DFT results

formula	space group	system	method	remark	result	experimental value
ZrB12	Fm-3m, #225	-	HSEsol	-	atomic volume 7.6 Å³ per atom	volume = 7.81 Å³/atom (140 K, diffraction)
hcp Hf	P63/mmc, #194	-	vdW-DF3-opt2	-	isotropic modulus of rigidity 54.9 GPa; tensile modulus (isotropic) 142 GPa; ν (polycrystalline) 0.293; elastic tensor component C11 188 GPa; elastic tensor component C12 74.8 GPa; elastic tensor component C13 74.6 GPa	shear modulus = 56 GPa (293 K), Young's modulus = 138 GPa (hexagonal, 298 K), Poisson's ratio = 0.29 (298 K), C11 = 181 GPa (experimental value quoted from Landolt-Börnstein), C12 = 77.2 GPa (single crystal, 300 K), C13 = 66.1 GPa (single crystal, 298 K)
Fe2SrAs2	I4/mmm, #139	-	PBE+D3	in its own antiferromagnetic order	net spin moment 0.00 μB/atom	-
beryllonite (BeNaPO4)	-	-	revPBE+D3	-	atomic volume 10.7 Å³ per atom	volume = 10.74 Å³/atom (diffraction)
VCl3	R-3	-	r2SCAN meta-GGA	-	formation energy per atom -1.64 eV atom⁻¹	formation enthalpy = -581.2 kJ/mol (hexagonal, 298 K)
Fe4O5	Cmcm	-	RPBE	-	formation energy per atom -0.99 eV atom⁻¹	-
spinel Cr2CdO4	-	-	PBE+D3	-	ε∞ 6.15	electronic permittivity = 4.6 (cubic spinel, single crystal, infrared reflectivity fit)
cubanite (Fe2CuS3)	Pnma, #62	-	revPBE	-	elastic tensor component C33 91.8 GPa; elastic tensor component C44 24.5 GPa; elastic tensor component C66 17.8 GPa	-
HgBa2S5	Pnma, #62	-	SCAN	-	cell parameter a 12.181 angstrom; lattice constant b 8.709 angstrom; lattice constant c 8.431 angstrom	a = 12.19, b = 8.677, c = 8.371 Å (293 K, diffraction, on the paper's own axes)
BSb	F-43m	-	PBE0	-	cell parameter a 5.224 angstrom	-
NiSO4	Cmcm	-	HSE06+D3	D3 may have made this false; in its own antiferromagnetic order	net spin moment 0.00 μB/atom	-
Nb3Br8	R-3m, #166	-	revPBE+D3	-	net spin moment 0.00 μB/atom	-
wurtzite BeO	P63mc	on the r2SCAN structure	an optimally tuned hybrid	-	calculated smallest direct band-gap energy Eg,dir 11.45 eV	band gap = 10.59 eV (ground-state structure, not zinc-blende; at Γ)
tellurobismuthite (Bi2Te3)	-	-	rev-vdW-DF2	-	elastic tensor component C33 32.1 GPa; elastic tensor component C44 22.6 GPa; elastic tensor component C66 24.3 GPa	C33 = 47.7 GPa (280 K, ultrasound), C44 = 27.38 GPa (single crystal, 300 K, sound velocity), C66 = 23.35 GPa (single crystal, 300 K, sound velocity)
L21 AlNbNi2	-	-	r2SCAN meta-GGA	-	formation energy per atom -0.45 eV atom⁻¹	-
marcasite RuP2	-	single point on the r2SCAN geometry	G0W0 and the Wannier-Mott model, for the lowest exciton, which may be dark or indirect	estimated for the indirect exciton, with the direct one at 1.36 eV, and with the binding by the Wannier–Mott model	calculated optical gap 0.93 eV	optical gap = 0.8 eV (single crystal, 298 K, contains 0.85 wt% Sn from flux, optical absorption edge)
c-BN	-	-	r2SCAN meta-GGA	-	cell parameter a 3.610 angstrom	a = 3.62 Å (zincblende, 298 K)
C15 Co2Nb	-	-	revPBE	-	μ_spin(Nb) 0.04 Bohr magnetons; μ_spin(Co) 0.35 Bohr magnetons	-
IrSe2	Pnma, #62	-	r²SCAN, corrected for spin-orbit coupling	-	formation energy per atom -0.41 eV atom⁻¹	-
Ni3Ti-type Pd3Hf	-	-	r²SCANh	-	formation energy per atom -0.95 eV atom⁻¹	formation enthalpy = -0.9172 eV/atom (powder, direct synthesis calorimetry)
Be4B	P4/nmm	-	MS2	-	B0 143 GPa	bulk modulus = 132 GPa (ceramic, contains BeO and BeB2 impurities and some porosity)
ZnGdCsTe3	Cmcm, #63	-	DFT-LDA	in its own antiferromagnetic order	net spin moment 0.00 μB/atom	-
Mn3B4	Immm	-	optB86b-vdW	-	μ_spin(Mn) 1.64 Bohr magnetons	ordered moment = 2.92 μB (orthorhombic, for Mn, 4.2 K, Mn I site)
B1 LiF	-	-	optB88-vdW	-	longitudinal sound speed 7.37 km/s; shear sound velocity 4.49 km/s; Debye temperature θD 731 K	longitudinal speed of sound = 7.203 km/s (rock salt, 297 K, adiabatic, Hill average from single-crystal constants, resonance), transverse speed of sound = 4.301 km/s (rock salt, 295 K, adiabatic, Hill average from single-crystal constants, ultrasonic pulse), Debye temperature = 737 K (calorimetric, extrapolated to 0 K)
rocksalt PbSe	-	-	LAK	negative for an imaginary frequency, so the structure is unstable in this method	transverse optical phonon frequency at the Γ point -49.6 cm^-1	zone-centre TO phonon = 44 cm⁻¹ (NaCl type, 77 K)
witherite (BaCO3)	Pnma, #62	-	r²SCAN0	-	formation energy per atom -2.49 eV atom⁻¹	formation enthalpy = -290.8 kcal/mol (298 K)
SbF3	Ama2	-	HSE06 hybrid DFT	-	calculated smallest direct band-gap energy Eg,dir 6.19 eV	-
MnP-type IrSi	Pnma, #62	-	r²SCAN-L	-	formation energy per atom -0.61 eV atom⁻¹	formation enthalpy = -133.89 kJ/mol
Sr2InNbO6	P21/c	-	HSE06 hybrid DFT	-	cell parameter a 5.717 angstrom; lattice constant b 5.760 angstrom; lattice constant c 9.921 angstrom; unit-cell angle β 125.27 deg	a = 5.735, b = 5.742 Å (neutron powder diffraction, on the paper's own axes)
Li2GeO3	Cmc21, #36	-	HSE06+D3	-	elastic tensor component C33 146 GPa; elastic tensor component C44 58.8 GPa; elastic tensor component C66 39.3 GPa	-
Sn2P2Se6	P21/c, #14	-	rev-vdW-DF2	-	cell parameter a 6.907 angstrom; lattice constant b 7.632 angstrom; lattice constant c 11.678 angstrom; unit-cell angle β 124.69 deg	a = 6.808, b = 7.682, c = 11.667 Å (single crystal, 293 K, single-crystal X-ray diffraction, on the paper's own axes)
NiB	Cmcm, #63	-	revTPSS	-	cell parameter a 2.883 angstrom; lattice constant b 7.326 angstrom; lattice constant c 2.961 angstrom	a = 2.93 Å (oC8, on the paper's own axes)